Within r2SCAN, Mg₅CaNaKSi₈O₂₂F₂ (C2) is found to have a field gradient Vzz (F) of -2.01 ×10²¹ V/m² and a field gradient's asymmetry (F) of 0.06. Pt₂FeMg (P4/mmm) was studied in r2SCAN, where its field gradient Vzz (Mg) equals -0.83 ×10²¹ V/m², its field gradient's asymmetry (Mg) equals 0.00, its quadrupole coupling size (Mg) equals 3.99 MHz, its highest NQR line (Mg) equals 1.20 MHz, its field gradient Vzz (Fe) equals 1.82 ×10²¹ V/m² and its field gradient's asymmetry (Fe) equals 0.00. Within r2SCAN, Rh₅MnS (P4/mmm) is found to have a field gradient Vzz (Mn) of -0.72 ×10²¹ V/m², a field gradient's asymmetry (Mn) of 0.00, a quadrupole coupling size (Mn) of 5.75 MHz, a highest NQR line (Mn) of 1.72 MHz, a field gradient Vzz (S) of 2.43 ×10²¹ V/m² and a field gradient's asymmetry (S) of 0.00. Measurements on ZnO (P63mc) find a quadrupole coupling of 2.406 MHz (for Zn, for ⁶⁷Zn, at 296 K, by nuclear magnetic resonance, on a single crystal). ZnO (I4/m) was studied in r2SCAN, where its field gradient Vzz (Zn) equals 6.88 ×10²¹ V/m², its field gradient's asymmetry (Zn) equals 0.83, its quadrupole coupling size (Zn) equals 20.3 MHz, its highest NQR line (Zn) equals 5.52 MHz, its field gradient Vzz (O) equals 2.43 ×10²¹ V/m² and its field gradient's asymmetry (O) equals 0.67. Within r2SCAN, Ni4Pd5Cu (P4/mmm) is found to have a field gradient Vzz (Cu) of -0.79 ×10²¹ V/m², a field gradient's asymmetry (Cu) of 0.00, a quadrupole coupling size (Cu) of 4.18 MHz and a highest NQR line (Cu) of 2.09 MHz. BiCdBF₁₀ (P2₁/c) was studied in r2SCAN, where its field gradient Vzz (B) equals 0.108 ×10²¹ V/m², its field gradient's asymmetry (B) equals 0.27, its quadrupole coupling size (B) equals 0.106 MHz and its highest NQR line (B) equals 0.054 MHz. GaNi₇Si₂ (I4/mmm) was studied in r2SCAN, where its field gradient Vzz (Ga) equals -1.41 ×10²¹ V/m², its field gradient's asymmetry (Ga) equals 0.00, its quadrupole coupling size (Ga) equals 5.81 MHz, its highest NQR line (Ga) equals 2.91 MHz, its field gradient Vzz (Si) equals 0.37 ×10²¹ V/m² and its field gradient's asymmetry (Si) equals 0.00. AgCuBaSb₂ (P4/nmm) was studied in r²SCAN+rVV10, where its field gradient Vzz (Ba) equals 2.99 ×10²¹ V/m², its field gradient's asymmetry (Ba) equals 0.00, its quadrupole coupling size (Ba) equals 17.1 MHz, its highest NQR line (Ba) equals 8.54 MHz, its field gradient Vzz (Cu) equals -1.92 ×10²¹ V/m² and its field gradient's asymmetry (Cu) equals 0.00. double perovskite Ba2YBiO6 (Fm-3m) was studied in r2SCAN, where its field gradient Vzz (Ba) equals 0.00 ×10²¹ V/m², its field gradient Vzz (Y) equals 0.00 ×10²¹ V/m², its field gradient Vzz (Bi) equals 0.00 ×10²¹ V/m², its field gradient Vzz (O) equals 7.43 ×10²¹ V/m², its field gradient's asymmetry (O) equals 0.00 and its quadrupole coupling size (O) equals 4.60 MHz. Within r2SCAN, AgSbS2 (Fdd2) is found to have a field gradient Vzz (S) of 8.61 ×10²¹ V/m², a field gradient's asymmetry (S) of 0.68, a quadrupole coupling size (S) of 14.5 MHz and a highest NQR line (S) of 7.77 MHz. La2PdAl7 (P-4m2) was studied in r2SCAN, where its field gradient Vzz (La) equals 3.28 ×10²¹ V/m², its field gradient's asymmetry (La) equals 0.87, its quadrupole coupling size (La) equals 16.3 MHz, its highest NQR line (La) equals 3.21 MHz, its field gradient Vzz (Pd) equals -3.11 ×10²¹ V/m² and its field gradient's asymmetry (Pd) equals 0.00. Within r2SCAN, Co₇Hf₄Ge₆ (Im3̄m) is found to have a field gradient Vzz (Hf) of 35.8 ×10²¹ V/m², a field gradient's asymmetry (Hf) of 0.01, a quadrupole coupling size (Hf) of 2918 MHz, a highest NQR line (Hf) of 625 MHz, a field gradient Vzz (Ge) of 5.11 ×10²¹ V/m² and a field gradient's asymmetry (Ge) of 0.00.